PET-OMat-S (machine-learned potential) predicts that Li2SrGeS4 [I-42m] has a cell volume per atom of 21.4 Å³ per atom. In the lab, Li2SrGeS4 (I-42m) shows a volume of 20.73 Å³/atom (293 K, diffraction).
SCAN+rVV10 gives Si2Te [Cmcm] a cell volume per atom of 25.7 Å³ per atom.
r²SCAN+rVV10 predicts that Sr4AlGa3O10 [Fmm2] has a cell volume per atom of 13.1 Å³ per atom.
HSE12s gives ZrAgGa [#38] a cell volume per atom of 18.4 Å³ per atom.